Simulation summary

According to GGA-PBEsol, FeSi-type cobalt monogermanide has a bulk modulus of 185 GPa. According to MACE-MPA-0 (machine-learned potential), rhombohedral Cr3PO7 (R3m, No. 160) has a bulk modulus of 141 GPa. According to MACE-MPA-0+D3(BJ) (machine-learned potential), monoclinic YLuO3 (P21/m, No. 11) has a bulk modulus of 160 GPa. At the GGA-PBE level, cubic titanium (Ti) (Fm-3m, No. 225) shows a bulk modulus of 107 GPa. As measured, Ti (hcp, P63/mmc) has a bulk modulus of 107.3 GPa (single crystal, 298 K, adiabatic). At the MACE-MPA-0 (machine-learned potential) level, Co3Ag3Sn2 (R3m) shows a bulk modulus of 81 GPa. At the GFN1-xTB (tight binding) level, Ga5N4As (I-4m2) shows a bulk modulus of 85 GPa. At the EAM (force field) level, β-nickel monoaluminide shows a bulk modulus of 100 GPa. In the lab, it shows a bulk modulus of 158 GPa. According to GFN1-xTB (tight binding), tetragonal Al4P2AsSb (P-42m, No. 111) has a bulk modulus of 61 GPa. At the GGA-PBEsol level, monoclinic AlGaP2S8 (C2, No. 5) shows a bulk modulus of 23 GPa. According to MACE-MPA-0+D3(BJ) (machine-learned potential), Hf3Zr3Ge2O16 (C2) has a bulk modulus of 213 GPa. At the PBE+D3(BJ) level, monoclinic AgInCl4 (C2/m, No. 12) shows a bulk modulus of 19 GPa. According to SevenNet-0 (machine-learned potential), orthorhombic HfGe2SiO8 (Pmmm, No. 47) has a bulk modulus of 220 GPa. According to Stillinger-Weber (force field), rhombohedral HgZnSSe (R3m, No. 160) has a bulk modulus of 71 GPa. At the r2SCAN meta-GGA level, hexagonal BaAlGe (P-6m2, No. 187) shows a bulk modulus of 48 GPa. At the GGA-PBE level, austenite (iron) (remark: not the ground state) shows a bulk modulus of 211 GPa. Measurements on Fe (Fm-3m) find a bulk modulus of 127 GPa (fcc, zero-pressure term of linear pressure fit, synchrotron X-ray diffraction). At the PW91 level, tetragonal Cd2ZnSe3 (I-4m2, No. 119) shows a bulk modulus of 51 GPa. At the PET-OMat-S (machine-learned potential) level, alpha-PbO2-type germanium oxide shows a bulk modulus of 214 GPa. Experimentally, it has a bulk modulus of 256 GPa (powder, diamond-anvil X-ray diffraction). According to r2SCAN meta-GGA, orthorhombic WAl (Cmmm, No. 65) has a bulk modulus of 211 GPa. At the PET-OMat-S (machine-learned potential) level, monoclinic Cu2Sc2S3Se (C2, No. 5) shows a bulk modulus of 67 GPa. According to MACE-MPA-0 (machine-learned potential), monoclinic FePtNi2 (P2/m, No. 10) has a bulk modulus of 215 GPa. According to MACE-MPA-0 (machine-learned potential), monoclinic Au2InGaO4 (C2/m, No. 12) has a bulk modulus of 112 GPa. At the SevenNet-0 (machine-learned potential) level, PtIn4 (Im-3m) shows a bulk modulus of 68 GPa. According to GGA-PBEsol, orthorhombic Ga3PBi2 (Imm2, No. 44) has a bulk modulus of 51 GPa. According to PET-OMAD-S (machine-learned potential), cubic HfV3N4 (Pm-3m, No. 221) has a bulk modulus of 328 GPa.